C15 LaAl2
functional: the RPA on formation and cohesion (on PBEsol's orbitals)
ACFDT-RPA formation energy: -0.54 eV/atom
observed: formation enthalpy = -36 kcal/mol (298 K)

La2PoI4 (space group C2/m)
functional: DFT-r2SCAN
net magnetization: 0.00 μ_B/atom

elpasolite Cs2LiLaBr6 (space group Fm-3m)
functional: DFT-r2SCAN
crystallographic density Dx: 4.08 g/cm³
ΔE vs. competing phases: 12 meV atom⁻¹
cohesive energy of the solid: 3.60 eV/atom
observed: Cs2LiLaBr6 (elpasolite, Fm-3m): density = 4.2 g/cm³ (single crystal, Ce-doped)

LaBO3 (space group Pnma)
functional: DFT-r2SCAN
atomic volume: 12.4 Å³/atom
observed: volume = 12.39 Å³/atom (296 K, diffraction)